First-principles data

Within rMGGAC, the (001) surface of VMo4 (C2/m) (8.0 Å film) is found to have a work function of 3.88 eV.
Within PBEsol, the (100) Ni2NpGe2 surface (I4/mmm) (8.0 Å film) (remark: not the ground state) is found to have a work function of 4.09 eV.
Within optB88-vdW, the (110) Cu4Pd5W surface (P4/mmm) (5.9 Å film) is found to have a work function of 5.09 eV.
Within BEEF-vdW, the (101) Ga3Nb5 surface (I4/mcm) (9.0 Å film) is found to have a work function of 4.21 eV.
the (101) Zn3Au2Nb surface (P4/mmm) (5.5 Å film) was studied in r2SCAN, where its work function equals 4.42 eV.
Within N12, the (100) CuRuCaSi2 surface (I-4m2) (8.0 Å film) is found to have a work function of 3.61 eV.
Within r2SCAN, the (101) surface of Sc3PdGa2 (P4/mmm) (12.6 Å film) is found to have a work function of 3.43 eV.
An atomically thin sheet of VMoSe2Te2 (Pm) (1 layer) was studied in r2SCAN (remark: doubtful), where its work function equals 5.66 eV.
Within PBEsol, the (100) Ni2NbSi2 surface (I4/mmm) (3.6 Å film) is found to have a work function of 4.62 eV.
Within r2SCAN, the (110) surface of LaYAg2 (P4/mmm) (10.3 Å film) is found to have a work function of 3.02 eV.
the (100) AlAu2Sr2 surface (Fdd2) (10.8 Å film) was studied in r²SCAN+D4+SOC, where its work function equals 2.88 eV.
Within rVV10, an atomically thin sheet of 1T-palladium diselenide (4 layers) is found to have a work function of 5.39 eV. As measured, PdSe2 (puckered pentagonal layered, Pbca) has a work function of 4.88 eV (film, 20 layers, Kelvin probe force microscopy).
Within WC, the (11-20) GaAgV4C2 surface (P-6m2) (7.2 Å film) is found to have a work function of 3.52 eV.
The (110) surface of PtCuAl (F-43m) (8.2 Å film) was studied in optB88-vdW, where its work function equals 4.85 eV.
Within SOGGA, the (110) ZnCuRhHf surface (F-43m) (8.7 Å film) is found to have a work function of 4.43 eV.
Within HISS, the (110) Fe3Ta2La surface (P4/mmm) (4.3 Å film) is found to have a work function of 3.37 eV.
Within r²SCAN+D3(BJ), the (010) SnTi3 surface (Cmcm) (10.4 Å film) is found to have a work function of 4.01 eV.
the (001) In2Te surface (C2/m) (12.6 Å film) was studied in PBEsol (remark: doubtful), where its work function equals 4.29 eV.
the (110) PdCoTi2 surface (P4/mmm) (7.9 Å film) was studied in r2SCAN (remark: doubtful), where its work function equals 4.06 eV.
A slab model of the (001) surface of thorium mononitride (ThN) (about 13 Å thick, with Sc for the outermost Th) was studied in PBEsol, where its work function equals 2.90 eV.
the (010) WTi2ZrN2 surface (Amm2) (6.9 Å film) was studied in PBEsol, where its work function equals 3.73 eV.
The (311) surface of Ni (Fm-3m) (11.5 Å film) was studied in LDA, where its work function equals 5.10 eV. When Ni (Fm-3m) is measured, the work function is 5 eV (approximate value, photoelectric).
the (100) Al5Rh2Hf surface (I4/mmm) (10.1 Å film) was studied in r2SCAN, where its work function equals 4.59 eV.
the (001) Nb2HfGe surface (Cmcm) (8.1 Å film) was studied in PBEsol, where its work function equals 4.26 eV.
Within HSE06, the (001) AlCu2Co2 surface (I4/mmm) (7.1 Å film) (remark: doubtful: the run may have ended in a false, metastable or unconverged electronic or spin state) is found to have a work function of 4.50 eV.
Within EV93, the (110) AlAuTi surface (F-43m) (10.7 Å film) is found to have a work function of 3.63 eV.
the (11-20) Sn6CuNi surface (R-3) (9.3 Å film) was studied in r2SCAN, where its work function equals 4.38 eV.
the (110) Cu4Au surface (I4/m) (16.5 Å film) was studied in HSE06, where its work function equals 4.15 eV.
Within LDA, the (110) surface of Heusler MgNi2In (Fm-3m) (6.5 Å film) is found to have a work function of 4.30 eV.
Within HISS, a slab model of the (010) surface of PtZr2Ge (about 8 Å thick (on the ordered crystal's own axes), with Pd for the outermost Pt) is found to have a work function of 3.65 eV.
Within r2SCAN, the (010) InSc3Mg surface (Cmcm) (10.3 Å film) is found to have a work function of 3.14 eV.
Within HSE06, the (110) Zr5Sc4 surface (I4/mmm) (6.7 Å film) is found to have a work function of 3.12 eV.